Calculated properties

DFT (PBEsol) gives Mn5Ti3V4Zr4 (I4mm) a volume of 14.6 A^3/atom.
TPSS predicts that CsO2Rb (C2) (C2-type order, 62% pairs of dissimilar atoms) (remark: doubtful: it includes the strain energy of another functional's geometry) has a relative energy vs. C2/c ordering of 1.016 meV/atom.
PET-OMAD-S (machine-learned potential) predicts that Pd2Sc3Sn4 (P-6) has a Voigt–Reuss–Hill shear modulus of 30.25 GPa, an isotropic Young's modulus in the Voigt–Reuss–Hill (VRH) scheme of 81.69 GPa, an elastic stiffness coefficient c11 of 134.6 GPa, an elastic stiffness coefficient c12 of 80.00 GPa, an elastic stiffness coefficient c13 of 69.01 GPa and an elastic stiffness coefficient c33 of 117.2 GPa.
LAK gives K2TlInSb2 (Cm) a mh* (harmonic average over directions) of 0.591 m_e.
HSE06 hybrid DFT gives AlB4Cr2V (Pmmm) a formation energy from the elements of -0.39 eV atom⁻¹.
DFT (PBEsol) predicts that Na3Ca3Sb2Bi (P-62m) has a calculated band-gap energy of 0.62 eV.
DFT-LDA predicts that AgBiCa2Se4 (P2/m) has a volume of 24.1 A^3/atom.
Measurements on C6Cl4O2 (P21/c) find a volume of 17.01 Å³/atom (100 K, diffraction). r2SCAN+D3(BJ) gives chloranil (C6Cl4O2) a volume of 16.6 A^3/atom.
MACE-MPA-0 (machine-learned potential) gives AlCo3Nb2 (P4/mmm) a volume of 13.5 A^3/atom.
mBEEF predicts that L12 titanium trialuminide (Pm-3m) (under uniaxial strain of -1% in the [110] direction) has a volume of 15.3 A^3/atom.
mBEEF gives Ga4HfTi5 (P4/m) a volume of 16.7 A^3/atom.
r2SCAN meta-GGA gives MnFePd2 (I4/mmm) (remark: not the ground state) a density of 9.262 g/cm^3, a mean NN distance of 2.685 Å, a lattice parameter a of 4.067 Å, a lattice parameter c of 7.017 Å and an average of the 12 shortest interatomic distances from the Mn site of 2.749 Å.
DFT (PBEsol) predicts that MgO8Pd4 (R-3m) has a density of states within about 0.4 eV of the Fermi energy of 0.621 states/eV per atom.
HSE06 hybrid DFT gives PtS3SnTe (P3m1) (remark: doubtful: it includes the strain energy of another functional's geometry) a formation energy from the elements of -0.24 eV atom⁻¹.
r2SCAN meta-GGA predicts that CaSc2Te4 (I422) has a formation energy from the elements of -1.30 eV atom⁻¹.
HSE06 hybrid DFT predicts that Mg4PbS3Se2 (I4mm) (using the PbCd4S3Se2 cell parameters) has a calculated Eg^dir of 1.778 eV.